{"formula": "IrMn", "sg": "No. 123", "case": "+3% [110] uniaxial strain", "xc": "LAK", "density of states within about 0.2 eV of the Fermi level [states/eV per atom]": 0.712, "mean Fermi velocity [10⁵ m/s]": 5.338, "spin polarisation near the Fermi level [%]": 25.81}
{"formula": "Ba₂LaSbO₆", "sg": "No. 225", "xc": "GGA-PBE", "energy of formation [eV/atom]": -2.61}
{"formula": "Na3CoNi4O8", "sg": "C2/m", "xc": "PBE+U", "lattice constant a [Å]": 10.39, "lattice constant b [Å]": 5.995, "lattice constant c [Å]": 6.078, "β of the conventional cell [°]": 123.6}
{"formula": "SnPt2S6", "sg": "P-31m", "case": "+1% biaxial strain in the (0001) plane", "xc": "rev-vdW-DF2", "hole mass (harmonic mean over directions) [m_e]": 0.634, "energy relative to the unstrained cell [meV/atom]": 2.318, "mean in-plane stress, positive in tension [GPa]": 1.749}
{"formula": "GaAlAsP", "sg": "No. 6", "case": "-4.5% [010] uniaxial strain", "xc": "GGA-PBEsol", "calculated band gap [eV]": 0.65}
{"formula": "3R-MoSSe", "xc": "GW (G0W0 from PBE)", "calculated band gap [eV]": 1.00, "measured": "MoSSe (P3m1): optical gap = 1.78 eV (film, 1 layer, 0 K, photoluminescence of the neutral exciton)"}
{"formula": "MoReTe₄", "sg": "No. 187", "xc": "rVV10", "density of states within about 0.2 eV of the Fermi level [states/eV per atom]": 0.585, "spin polarisation near the Fermi level [%]": 22.63, "largest spin moment on one atom [μB]": 0.400}
{"formula": "TiHf", "sg": "No. 25", "case": "[100] axis strained by +2%, remaining dimensions unchanged", "xc": "GGA-PBEsol", "calculated band gap [eV]": 0.00}
{"formula": "TiPBr", "sg": "P3m1", "xc": "PBE+D3(BJ)", "remark": "without LO-TO splitting", "top optical phonon [cm-1]": 390}
{"formula": "TiCo₄Al₈", "sg": "No. 139", "xc": "PW91", "volume [Å³/atom]": 13.6}
{"formula": "double perovskite MgLa₂ZrO₆", "xc": "GGA-PBEsol", "remark": "doubtful", "mean electron mass [m_e]": 1.41}
{"formula": "Ba₂TiSnO₆", "sg": "No. 123", "case": "+2% equibiaxial strain in (001), other strain components zero", "xc": "r²SCAN", "mean distance to the nearest neighbour [Å]": 2.197, "shortest distance from Ti to its first shell of neighbours [Å]": 1.955, "longest distance from Ti to its first shell of neighbours [Å]": 2.078}
{"formula": "PdNi₃Si₄", "sg": "No. 6", "xc": "WC", "density of states within about 0.2 eV of the Fermi level [states/eV per atom]": 0.272}
{"formula": "SnSeTe", "case": "freestanding sheet", "xc": "HSE", "remark": "doubtful: this k-mesh is coarse for a metal", "work function [eV]": 5.11}
{"formula": "Li₃AlAs₂Mo₂O₁₄", "sg": "No. 2", "case": "-2.4% [001] uniaxial strain", "xc": "SevenNet-0+D3(BJ) (machine-learned potential)", "volume [Å³/atom]": 11.1, "measured": "unstrained Li3AlAs2Mo2O14 (P-1): volume = 11.31 Å³/atom (298 K, diffraction)"}
{"formula": "NiSi2", "sg": "Fm-3m", "case": "at 3 GPa", "xc": "GGA-PBEsol", "volume [Å³/atom]": 12.8, "measured": "NiSi2 (Fm-3m) at ambient pressure: volume = 13.17 Å³/atom (diffraction)"}
{"formula": "Sr₂TiSnO₆", "sg": "No. 123", "xc": "MACE-MPA-0 (machine-learned potential)", "bulk modulus [GPa]": 155}
{"formula": "Ge₂Si", "sg": "No. 225", "case": "same cell size and shape as Pt₂Si", "xc": "GGA-PBE", "remark": "without LO-TO splitting", "top optical phonon [cm-1]": 331}
{"formula": "Fe₆Co", "sg": "No. 12", "case": "-1.5% [001] uniaxial strain", "xc": "PET-OMat-S (machine-learned potential)", "volume [Å³/atom]": 11.4}
{"formula": "δ-molybdenum monocarbide", "xc": "PW91", "remark": "without LO-TO splitting", "top optical phonon [cm-1]": 369}
{"formula": "orthorhombic nickel monosilicide", "sg": "No. 62", "xc": "MACE-MPA-0 (machine-learned potential)", "energy of formation [eV/atom]": -0.51, "measured": "formation enthalpy = -20.5 kcal/mol (298 K, listed as formation energy)"}
{"formula": "tetragonal BIT", "case": "initial space group Fmmm, No. 69", "xc": "SevenNet-l3i5 (machine-learned potential)", "volume [Å³/atom]": 12.9, "measured": "Bi4Ti3O12 (Fmmm): volume = 12.97 Å³/atom (diffraction)"}
{"formula": "Ti₂NbCN₂", "sg": "No. 38", "xc": "PET-OMAD-S (machine-learned potential)", "shear modulus (Hill average) [GPa]": 159.4, "Young's modulus (Hill average) [GPa]": 396.1, "Poisson's ratio (Hill average)": 0.242, "longitudinal speed of sound in a polycrystal [km/s]": 8.577, "transverse speed of sound in a polycrystal [km/s]": 5.003, "elastic Debye temperature [K]": 768.5}
{"formula": "VCr4P3", "sg": "I4/mcm", "xc": "GGA-PBE", "energy of formation [eV/atom]": -0.48}